Ag₅Te₄ [I4/m] was studied in r²SCAN+rVV10, where its mean atomic volume equals 23.8 Å³/atom.
Within DFT-r2SCAN, Pt₃Se₄ [P2/m] is found to have a mean atomic volume of 22.0 Å³/atom.
Within DFT-r2SCAN, NdPd₃Se₄ [Pm3̄n] is found to have a mean atomic volume of 21.9 Å³/atom.
Within r²SCAN+rVV10, Tl2Ge2O7 [Fd-3m] is found to have a mean atomic volume of 11.0 Å³/atom.
Within r²SCAN+rVV10, CuAu-ordered GaAlAs₂ is found to have a mean atomic volume of 22.6 Å³/atom.
BaPd₃Sn [Imma] was studied in DFT-r2SCAN, where its mean atomic volume equals 24.1 Å³/atom.
Y2ReAl3 [R-3m] was studied in DFT-r2SCAN, where its mean atomic volume equals 19.4 Å³/atom.
Within r²SCAN+rVV10, KSc(SO₄)₂ [C2/m] is found to have a mean atomic volume of 14.3 Å³/atom.
KNbO₂(SeO₄)·H₂O [P2₁/c] was studied in DFT-HSE06, where its mean atomic volume equals 13.7 Å³/atom.
LaB₃O₆ [C2/c] was studied in DFT-HSE06, where its mean atomic volume equals 10.6 Å³/atom. Measurements on LaB3O6 (C2/c) find a volume of 10.60 Å³/atom (diffraction).
Within r²SCAN+rVV10, BiScS₃ [Pnma] is found to have a mean atomic volume of 23.2 Å³/atom.
Sc₆HO [P3̄1c] was studied in DFT-r2SCAN, where its mean atomic volume equals 18.2 Å³/atom.
Within DFT-r2SCAN, KCuTe₂ [P2₁/c] is found to have a mean atomic volume of 33.1 Å³/atom.
Within DFT-r2SCAN, Pd₂Ag₂Zn [I4/mmm] is found to have a mean atomic volume of 15.4 Å³/atom.
Within DFT-r2SCAN, Y₃ThP₄ [Cmmm] is found to have a mean atomic volume of 23.5 Å³/atom.
Within DFT-r2SCAN, SrMgH4 [Cmc21] is found to have a mean atomic volume of 12.4 Å³/atom.
Within DFT-r2SCAN, Al₄SnO₈ [C2/m] is found to have a mean atomic volume of 10.5 Å³/atom.
Within DFT-r2SCAN, LaMnSi [P4/nmm] is found to have a mean atomic volume of 22.2 Å³/atom.
TmPdAl [Pnma] was studied in DFT-r2SCAN, where its mean atomic volume equals 19.1 Å³/atom.
Within DFT-r2SCAN, La3InO6 [Cmc21] is found to have a mean atomic volume of 16.5 Å³/atom.
Within r²SCAN+rVV10, Pt₂Zn₃Sn₂ [P6₃/mmc] is found to have a mean atomic volume of 17.9 Å³/atom.
Within r²SCAN+rVV10, SmAsTe [Pnma] is found to have a mean atomic volume of 26.1 Å³/atom. Experiment gives it a volume of 25.89 Å³/atom (293 K, diffraction).
CuPt-ordered In2SbAs [R3m] was studied in DFT-r2SCAN, where its mean atomic volume equals 31.8 Å³/atom.
Al₂GeO₅ [Pnnm] was studied in DFT-r2SCAN, where its mean atomic volume equals 11.3 Å³/atom.